First-principles data

| formula | symmetry | system | functional | remark | result | experimental value |
|---|---|---|---|---|---|---|
| Sn2S3Se | No. 156 | +1% (0001) biaxial strain | SevenNet-0+D3(BJ) (machine-learned potential) | - | E_strain 1.647 meV per atom; mean in-plane stress (negative in compression) 1.147 GPa | - |
| bismuth indium gallium oxide (Bi2InGaO6) | No. 187 | - | MACE-MPA-0 (machine-learned potential) | - | heat of formation -1.57 eV per atom | - |
| cobalt zinc oxide (CoZnO2) | No. 156 | - | MACE-MPA-0 (machine-learned potential) | not the ground state | volume 12.4 Å³/atom | - |
| Pd2Ni2AuIn5 | Pm | +1% biaxial strain in the (001) plane | GGA-PBEsol | - | volume 18.4 Å³/atom | - |
| yttrium gallium nitride (Y3GaN4) | No. 156 | - | GGA-PBEsol | - | ρ_calc 5.099 g/cm3; average nearest-neighbor distance ⟨dNN⟩ 2.147 Å; unit-cell edge length a 3.768 Å; lattice parameter c 20.80 Å; mean distance d_avg of the 4 nearest atoms from the Y site 2.236 Å | - |
| matlockite (PbFCl) | No. 129 | -1% (100) biaxial strain | GGA-PBEsol | - | E_strain 0.947 meV per atom; mean in-plane stress (negative in compression) -0.796 GPa | - |
| MgI2 | - | sheet | PW91 | without LO-TO splitting | maximum zone-center phonon frequency (no LO-TO splitting) 279 1/cm | - |
| hafnium tungsten titanium oxide (HfW2TiO8) | No. 10 | +2.4% (001) biaxial strain | r²SCAN | - | volume 11.6 Å³/atom | - |
| C15 SrPd2 | Fd-3m | on the lattice of SrRh2 | RPBE | - | density of states N(E) averaged over approximately EF ± 0.2 eV 0.403 states/eV per atom | - |
| In2GaSb3 | P3m1 | - | GGA-PBE | - | G_VRH 21.06 GPa; E_Hill 53.48 GPa; C11 69.44 GPa; C12 24.58 GPa; C13 20.98 GPa; C33 76.61 GPa | - |
| Ta2Nb2AsP3 | Pmm2 | -2.4% uniaxial strain along [100] | r²SCAN | doubtful: the k-mesh, or the interpolation on it, may be too coarse | density of states N(E) averaged over approximately EF ± 0.2 eV 0.107 states/eV per atom | - |
| hcp gold | No. 194 | - | SCAN | - | theoretical bandgap energy 0.00 eV | Au (phase not stated): band gap = 0 eV (a metal, no gap) |
| indium gallium aluminum selenide (In3Ga4AlSe8) | No. 156 | under uniaxial strain of +1% in the [1-100] direction | PBE+D3(BJ) | - | mean ε_trans -0.250 % | - |
| Ge (germanium) | No. 194 | - | GGA-PBEsol | - | density of states N(E) averaged over approximately EF ± 0.2 eV 0.448 states/eV per atom | - |
| TaNbV2O10 | Pm | - | GGA-PBEsol | - | lowest Γ-point phonon frequency excluding acoustic modes (imaginary reported as negative) 34.31 1/cm; orientationally averaged electronic relative permittivity εr,∞ 5.654; orientationally averaged refractive index in the long-wavelength limit 2.378 | - |
| Mg2Si | Fm-3m | - | r²SCAN | - | unit-cell edge length a 6.338 Å; ρ_calc 2.001 g/cm3; average nearest-neighbor distance ⟨dNN⟩ 2.745 Å | a = 6.338 Å (cubic), density = 1.99 g/cm³ (antifluorite) |
| B3 calcium sulfide | - | - | TASK | - | theoretical bandgap energy 5.70 eV | CaS (Fm-3m): band gap = 4.43 eV |
| SiSn | No. 51 | - | LDA | without LO-TO splitting | maximum zone-center phonon frequency (no LO-TO splitting) 409 1/cm | - |
| titanium germanide (Ti5Ge3) | No. 193 | uniaxial [1-100] strain of -3%, laterally clamped | r²SCAN | - | density of states N(E) averaged over approximately EF ± 0.4 eV 0.640 states/eV per atom | - |
| Zr2NbV2Re | C2/m | - | PET-MAD-S 1.6 (machine-learned potential) | - | volume 17.8 Å³/atom | - |
| Hf5CN4 | No. 87 | - | revTPSS | doubtful: it includes the strain energy of another functional's geometry | heat of formation -1.76 eV per atom | - |
| Mn-Fe compound MnFe | No. 123 | under uniaxial strain of +0.8% in the [001] direction | GGA-PBEsol | doubtful | mean ε_trans -0.268 % | - |
| palladium nickel silicide (PdNi3Si4) | No. 6 | +1% (001) biaxial strain | PET-OMat-S (machine-learned potential) | - | volume 13.0 Å³/atom | - |
| fergusonite lutetium tantalate | No. 15 | - | CHGNet 0.3.0 (machine-learned potential) | - | volume 12.0 Å³/atom | LuTaO4 (P2/c): volume = 11.92 Å³/atom (diffraction) |
| nickel mercury silicide (Ni2HgSi) | No. 123 | 4 GPa | GGA-PBE | without LO-TO splitting | maximum zone-center phonon frequency (no LO-TO splitting) 324 1/cm | - |
| La2NiSiO6 | No. 123 | 3 GPa | GGA-PBEsol | not the ground state | volume 10.6 Å³/atom | - |
| Ruddlesden-Popper strontium orthostannate | No. 139 | 4 GPa | rigid-ion Morse (force field) | - | C44 41.86 GPa; Poisson's ratio (Voigt–Reuss–Hill average) 0.298; speed of sound (longitudinal, polycrystalline) 6.032 km/s; transverse sound velocity vt of the polycrystalline aggregate 3.236 km/s; elastic Debye temperature θD 440.8 K | - |
| V-Mn-Sn compound V3Mn3Sn2 | No. 38 | - | GGA-PBEsol | - | distance from manganese to the furthest atom in its first coordination sphere 2.795 Å | - |
| hafnium zirconium oxide (HfZr3O8) | No. 121 | - | GGA-PBEsol | - | me* 0.80 m_0 | - |
| Sc-Pb compound Sc2Pb | No. 194 | - | AM05 | - | volume 23.0 Å³/atom | - |
| ruthenium silicide (Ru3Si) | No. 225 | in the unit cell of Fe3Si | SevenNet-l3i5 (machine-learned potential) | without LO-TO splitting | maximum zone-center phonon frequency (no LO-TO splitting) 327 1/cm | - |
| CdHgPCl | No. 25 | +2.4% (010) biaxial strain | MACE-MPA-0 (machine-learned potential) | - | volume 30.6 Å³/atom | - |